bromine trifluoride (Cmc21), +3% uniaxial strain along [001], other dimensions held by PBEsol+D3 => hole mass (harmonic mean over directions) 1.921 m_e
ordered CdS0.6Se0.4 (R3m), +1% biaxial strain in the (0001) plane by DFT (PBEsol) => calculated smallest direct gap 0.635 eV
SiGe (R-3m) by GFN1-xTB (tight binding) => shear modulus (Hill average) 39.08 GPa, Young's modulus (Hill average) 100.2 GPa, elastic constant C11 134.8 GPa, elastic constant C12 50.29 GPa, elastic constant C13 44.35 GPa, elastic constant C33 139.7 GPa
ordered Zr0.5Hf0.5N (P4/mmm) by PET-MAD-S 1.6 (machine-learned potential) (remark: without LO-TO splitting) => highest zone-center phonon 493 cm⁻¹
ordered Ga0.5Al0.5P (Cm) by SevenNet-l3i5 (machine-learned potential) => volume 20.8 Å³ per atom
ordered SnZr0.5Ti0.5O3 (Pmm2) by r2SCAN meta-GGA => calculated band gap 1.92 eV
GST124 (I-4m2) by DFT (PBEsol) => lattice constant a 6.016 Å, lattice constant c 11.89 Å, density 6.379 g/cm³, mean distance to the nearest neighbour 2.969 Å; vs experiment: GeSb2Te4 (stable, layered, R-3m): density = 6.467 g/cm³ (calculated from lattice parameters)
CaMg2Sb2 (P-3m1), on the lattice of CaMg2Bi2 by SevenNet-l3i5+D3(BJ) (machine-learned potential) => elastic constant C44 17.98 GPa, Poisson's ratio (Hill average) 0.278, longitudinal speed of sound in a polycrystal 3.886 km/s, transverse speed of sound in a polycrystal 2.155 km/s, elastic Debye temperature 231.9 K; vs experiment: unstrained CaMg2Sb2 (P-3m1): longitudinal speed of sound = 4.33 km/s (polycrystal), transverse speed of sound = 2.716 km/s (polycrystal)
m-hafnium oxide, +2% biaxial strain in the (001) plane, other dimensions held by DFT (PBE) => mean distance to the nearest neighbour 2.104 Å, shortest distance from Hf to its first shell of neighbours 2.071 Å, longest distance from Hf to its first shell of neighbours 2.329 Å
ordered LiBr0.5Cl0.5 (Imma) by DFT (PBEsol) => volume 18.0 Å³ per atom
MgZnO2 (P3m1) by GW (G0W0@PBE) => calculated band gap 3.56 eV; vs experiment: Mg0.5Zn0.5O (alloy): band gap = 4.5 eV (film, metastable solid solution)
Li4Sr (P63/mmc), +2.4% uniaxial strain along [0001] by DFT (PBE) => lattice constant a 10.48 Å, lattice constant c 8.716 Å, density 1.385 g/cm³, mean distance to the nearest neighbour 3.080 Å, shortest distance from Sr to its first shell of neighbours 3.657 Å, longest distance from Sr to its first shell of neighbours 4.482 Å